Computed values

Calculations on LaScNi2Ga2 (space group No. 164) with GGA-PBEsol yield a volume of 17.8 Å³/atom.
With r²SCAN, we obtain for ordered Hg0.5Zn0.5S (space group No. 160) a volume of 22.6 Å³/atom.
With GGA-PBEsol, we obtain for HfCu4Al (space group No. 216) a volume of 13.4 Å³/atom.
Calculations on SrIrCoSi2 (space group I-4m2) with LAK yield a volume of 17.5 Å³/atom.
Calculations on PdPtTe2 (space group No. 12) with SOGGA yield a volume of 20.9 Å³/atom.
With r²SCAN, we obtain for ScPt5S (space group P4/mmm) a volume of 15.9 Å³/atom.
With GGA-PBEsol, we obtain for ZrAuCu (space group No. 107) a volume of 16.7 Å³/atom.
With MACE-MPA-0 (machine-learned potential), we obtain for Mg2YAu2 (space group I4/mmm) a volume of 21.7 Å³/atom.
Calculations on ordered Si0.5Sn0.5 (space group No. 187) (at a pressure of 1.5 GPa) with SCAN0 (remark: doubtful: the cell may not be fully relaxed) yield a volume of 25.9 Å³/atom.
With AM05, we obtain for triiron aluminide (space group No. 225) a volume of 11.2 Å³/atom.
Calculations on Ta3AlB8 (space group No. 191) with GGA-PBEsol yield a volume of 8.9 Å³/atom.
Calculations on B3P2Sb (space group No. 115) with PET-MAD-S 1.6+D3(BJ) (machine-learned potential) yield a volume of 13.5 Å³/atom.
With r2SCAN-L, we obtain for Ti3Nb3W2Al4 (space group No. 139) a volume of 16.4 Å³/atom.
Calculations on ordered CaI1.25Cl0.75 (space group No. 8) with PET-MAD-S 1.6+D3(BJ) (machine-learned potential) yield a volume of 35.9 Å³/atom.
With HSE, we obtain for Nb3Mo5 (space group C2) a volume of 16.2 Å³/atom.
With GGA-PBEsol, we obtain for Rh2In3 (space group P-3m1) a volume of 18.9 Å³/atom.
With GAM, we obtain for Ti3Pt4 (space group No. 139) a volume of 16.1 Å³/atom.
With GGA-PBEsol, we obtain for TaNbWMo (space group No. 139) (under biaxial strain of -0.5% in the (001) plane) a volume of 16.3 Å³/atom.
Calculations on Li6Au2IBr3 (space group No. 5) with PET-MAD-S 1.6+D3(BJ) (machine-learned potential) yield a volume of 20.8 Å³/atom.
Calculations on Sc2GaAlN4 (space group No. 82) (under biaxial strain of +2.4% in the (001) plane) with r²SCAN yield a volume of 12.7 Å³/atom.
Calculations on In2Ga2SSe3 (space group No. 8) with r2SCAN+D3(BJ) yield a volume of 26.2 Å³/atom.
With GGA-PBEsol, we obtain for Cd2OS (space group No. 156) (at a pressure of 1 GPa) a volume of 19.8 Å³/atom.
With MACE-MPA-0 (machine-learned potential), we obtain for PbZnSnS3 (space group No. 156) (remark: doubtful: it relaxed to a cell whose proportions differ from the given one's by over 8%) a volume of 25.3 Å³/atom.
With r²SCAN, we obtain for MgCdSSe (space group No. 25) a volume of 25.7 Å³/atom.
With MS-PBEl, we obtain for VTa4TiC6 (space group P-3m1) a volume of 10.6 Å³/atom.
With GGA-PBEsol, we obtain for Mn2C (space group No. 58) a volume of 9.3 Å³/atom.
Calculations on Cs2AcLaS4 (space group No. 10) with r2SCAN+SOC yield a volume of 34.1 Å³/atom.
Calculations on AsSeCl (space group No. 156) (under biaxial strain of +1.5% in the (0001) plane) with r2SCAN+D3(BJ) yield a volume of 24.4 Å³/atom.
With GGA-PBEsol, we obtain for ScNi5 (space group No. 216) (under biaxial strain of -0.8% in the (111) plane) a volume of 11.8 Å³/atom. Experiment gives unstrained ScNi5 (P6/mmm) a volume of 12.34 Å³/atom (diffraction).
With AM05, we obtain for YPd2Sn (space group No. 225) (at a pressure of 10 GPa) a volume of 17.5 Å³/atom. As measured, YPd2Sn (Fm-3m) at ambient pressure has a volume of 18.81 Å³/atom (diffraction).
With SevenNet-l3i5 (machine-learned potential), we obtain for ScNbSe4 (space group No. 13) a volume of 24.4 Å³/atom.
Calculations on TiNb2CN2 (space group Amm2) with GGA-PBEsol yield a volume of 10.5 Å³/atom.